r2SCAN run on ThTaN3 in R3c finished: ΔE_f = -1.7 eV/atom
r2SCAN run on LiCd2AlTe4 in I-4, (102) face finished: surface energy = 0.3 J m-2
r2SCAN run on Hf5MoN6 in C2/m, (10-1) face finished: work function = 2.2 eV
r2SCAN run on SrPd5Si in P4/mmm finished: computed electronic band gap = 0.0 eV
r2SCAN run on W5Ni2Rh3Ir6 in Pm finished: atomic volume = 14 A^3/atom
r2SCAN+rVV10 run on Be2SnGeP4 in P2221 finished: bulk elastic modulus = 86 GPa
r2SCAN run on Sc8C3O6 in P-31m finished: crystallographic density D_x = 3.90 g cm⁻³, E_hull (compound itself excluded from the hull) = 65 meV atom⁻¹, cohesive energy (E_coh) = 6.83 eV/atom
r2SCAN run on LiSn2Te3 in P4/mmm finished: atomic volume = 30 A^3/atom
r2SCAN+rVV10 run on CsLiSn2 in P1 finished: ΔE_f = -0.4 eV/atom
r2SCAN run on KGa3O5 in Pna21, (211) surface (remark: may be polar) finished: surface energy = 1.0 J m-2
r2SCAN+rVV10 run on Sr2Pb6La4V5S22 in P-1 finished: bulk elastic modulus = 64 GPa
PBEsol run on Zr2CuZn2Al in C2/m finished: shear modulus μ = 69 GPa, Young's modulus = 175 GPa
r2SCAN+rVV10 run on AgMgGaSe3 in Cm finished: crystallographic density D_x = 4.84 g cm⁻³, E_hull (compound itself excluded from the hull) = 37 meV atom⁻¹, cohesive energy (E_coh) = 3.48 eV/atom
r2SCAN run on Li2La8Si6O24(O2) in P-3 finished: total magnetic moment per atom = 0.0 μB per atom
HSE06 run on NaAlO2 in Cc finished: computed electronic band gap = 4.7 eV
r2SCAN+rVV10 run on LaIr2Si2 in I4/mmm finished: shear modulus μ = 112 GPa, Young's modulus = 273 GPa
r2SCAN run on Ti2AsSe2 in R-3m finished: shear modulus μ = 24 GPa, Young's modulus = 59 GPa
r2SCAN+rVV10 run on LiMoAsO6 in P42nm finished: atomic volume = 10 A^3/atom; vs measured: LiMoAsO6 (Pna21): volume = 11.39 Å³/atom (diffraction)
r2SCAN run on Cu15TaNb4S20 in P-42m, (001) face finished: surface energy = 0.3 J m-2
HSE06 run on Cu2Si2S5 in Cmc21 finished: computed direct band gap = 3.10 eV
r2SCAN+U run on Cu2Ni3Mo2O10 in R-3m finished: shear modulus μ = 25 GPa, Young's modulus = 67 GPa
band alignment in G0W0 (on r2SCAN's bands) run on Rb4Y3BiO8 in P63/mmc, (10-11) face (remark: about 0.5 eV more on a face of like energy; a learned potential puts a cut that couldn't be used 0.08 J/m² lower) finished: ionisation potential of the most stable crystal face from one-shot GW = 4.82 eV, depth of the G0W0 quasiparticle conduction band edge below the vacuum level = 0.30 eV
r2SCAN run on Ni13Pd4PtIn6N4 in Pmm2 finished: shear modulus μ = 64 GPa, Young's modulus = 173 GPa
r2SCAN run on ZrNi4Ag in F-43m finished: shear modulus μ = 91 GPa, Young's modulus = 235 GPa